DFT results

DFT-LDA run on cubic strontium titanium oxide (remark: without LO-TO splitting) finished: highest Γ-point phonon frequency = 559 1/cm; vs experimental value: highest zone-centre phonon 544 cm⁻¹ (cubic perovskite, single crystal, 300 K, infrared ellipsometry)
GGA-PBEsol run on CuAu-ordered GaSb₀.₅As₀.₅ in No. 115 (remark: without LO-TO splitting) finished: highest Γ-point phonon frequency = 237 1/cm
DFT-LDA run on tin(II) selenide (SnSe) in No. 194 (remark: without LO-TO splitting) finished: highest Γ-point phonon frequency = 156 1/cm
PBEsol+D3(BJ) run on silver(I) sulfide (Ag₂S) in No. 225 (remark: without LO-TO splitting) finished: highest Γ-point phonon frequency = 115 1/cm
GGA-PBEsol run on OsCa₂H₆ in No. 225, biaxial ε∥ = +2%, (110) plane (remark: without LO-TO splitting) finished: highest Γ-point phonon frequency = 1925 1/cm
PET-OMat-S (machine-learned potential) run on Cr₃P in No. 121 (remark: without LO-TO splitting) finished: highest Γ-point phonon frequency = 482 1/cm
GGA-PBE run on CdAlInO₄ in No. 160, in the InAlZnO₄ lattice (remark: without LO-TO splitting) finished: highest Γ-point phonon frequency = 775 1/cm
r²SCAN run on wurtzite GaN in P63mc, -2% biaxial strain in the (0001) plane (remark: without LO-TO splitting) finished: highest Γ-point phonon frequency = 715 1/cm; vs experimental value: unstrained GaN (P63mc): highest zone-centre phonon 692 cm⁻¹ (300 K, inelastic x-ray scattering)
MACE-MPA-0 (machine-learned potential) run on 4H hexagonal elemental silver, uniaxial strain ε = +1.5% along [11̄00] (remark: without LO-TO splitting) finished: highest Γ-point phonon frequency = 146 1/cm
DFT-LDA run on Zn2BiBr in P3m1 (remark: without LO-TO splitting) finished: highest Γ-point phonon frequency = 202 1/cm
GGA-PBE run on B20 CoGe in P213, at 5 GPa (remark: without LO-TO splitting) finished: highest Γ-point phonon frequency = 296 1/cm
PET-OMat-S (machine-learned potential) run on In4GaAl3N8 in Cm (remark: without LO-TO splitting) finished: highest Γ-point phonon frequency = 720 1/cm
PET-OMat-S (machine-learned potential) run on ordered Zr₀.₅Ti₀.₅Si in No. 26 (remark: without LO-TO splitting) finished: highest Γ-point phonon frequency = 416 1/cm
PET-OMat-S (machine-learned potential) run on Pd₄Ni₂Ge₂Si in No. 6 (remark: without LO-TO splitting) finished: highest Γ-point phonon frequency = 339 1/cm
GGA-PBEsol run on FeCo₃ in No. 221, in the Pt₃Fe lattice (remark: without LO-TO splitting) finished: highest Γ-point phonon frequency = 138 1/cm
EAM (force field) run on Co3Cu5 in P2/m (remark: without LO-TO splitting) finished: highest Γ-point phonon frequency = 298 1/cm
r²SCAN run on Nb₂CP MAX phase (remark: without LO-TO splitting) finished: highest Γ-point phonon frequency = 602 1/cm
PBEsol+D3 run on ordered InSe₀.₅S₀.₅ in No. 186 (remark: without LO-TO splitting) finished: highest Γ-point phonon frequency = 282 1/cm
PET-OMat-S (machine-learned potential) run on rock-salt scandium mononitride in No. 225, biaxial ε∥ = -2%, (001) plane (remark: without LO-TO splitting) finished: highest Γ-point phonon frequency = 340 1/cm; vs experimental value: ScN (Fm-3m): highest zone-centre phonon 340.7 cm⁻¹ (film, spectroscopic ellipsometry)
PET-OMat-S (machine-learned potential) run on GaIn₅Sb₆ in No. 12 (remark: without LO-TO splitting) finished: highest Γ-point phonon frequency = 137 1/cm
PET-OMAD-S (machine-learned potential) run on Ni2PAs in P-6m2, +2% biaxial strain in the (0001) plane (remark: without LO-TO splitting) finished: highest Γ-point phonon frequency = 341 1/cm
GGA-PBEsol run on GaIn₂PAs₂ in No. 8, (001) biaxial strain, ε∥ = +2%, ε⊥ = 0 (remark: without LO-TO splitting) finished: highest Γ-point phonon frequency = 319 1/cm
GGA-PBE run on ordered Hg₀.₂₅Zn₀.₇₅S in No. 156 (remark: without LO-TO splitting) finished: highest Γ-point phonon frequency = 321 1/cm
PET-OMAD-S (machine-learned potential) run on ordered W₀.₅Mo₀.₅ in No. 65, biaxial ε∥ = +0.75%, (010) plane (remark: without LO-TO splitting) finished: highest Γ-point phonon frequency = 234 1/cm
PBE+D4 run on ordered Mg₀.₅Zn₀.₅ in No. 187 (remark: without LO-TO splitting) finished: highest Γ-point phonon frequency = 258 1/cm
GGA-PBE run on SnSiO4 in Cmmm, on the lattice of TiSiO4 (remark: without LO-TO splitting) finished: highest Γ-point phonon frequency = 906 1/cm
PET-OMat-S (machine-learned potential) run on Bi₂SSeTe, free-standing 2D crystal, -0.75% in-plane biaxial strain (remark: without LO-TO splitting) finished: highest Γ-point phonon frequency = 219 1/cm
GGA-PBEsol run on L12 Pd₃La in No. 221, (001) biaxial strain, ε∥ = -3%, ε⊥ = 0 (remark: without LO-TO splitting) finished: highest Γ-point phonon frequency = 188 1/cm
MEAM (force field) run on dhcp aluminium in No. 194, (0001) biaxial strain, ε∥ = +3%, ε⊥ = 0 (remark: without LO-TO splitting) finished: highest Γ-point phonon frequency = 284 1/cm
GGA-PBE run on wurtzite indium(III) arsenide, uniaxial strain ε = +1% along [11̄00] (remark: without LO-TO splitting) finished: highest Γ-point phonon frequency = 200 1/cm; vs experimental value: InAs (P63mc): highest zone-centre phonon 217.2 cm⁻¹ (nanostructure, 78 K, Raman scattering)
SevenNet-l3i5 (machine-learned potential) run on NiAgCu2 in R3m (remark: without LO-TO splitting) finished: highest Γ-point phonon frequency = 243 1/cm
PBE+D3(BJ) run on trigonal Se in P3221, +1.6% biaxial strain in the (10-10) plane (remark: without LO-TO splitting) finished: highest Γ-point phonon frequency = 200 1/cm; vs experimental value: unstrained Se (trigonal selenium, P3121): highest zone-centre phonon 237 cm⁻¹ (single crystal, A1, Raman)